Computed values

At the HSE06 level, LaYbH2O4 [Pm] (-0.8% biaxial strain in the (100) plane) shows a volume per atom of 11.6 Å3/atom.

In the lab, C48H20Cl4 (P-1) shows a volume of 10.75 Å³/atom (200 K, diffraction). At the PET-MAD-S 1.6+D3(BJ) (machine-learned potential) level, C48H20Cl4 [P-1] shows a volume per atom of 10.6 Å3/atom.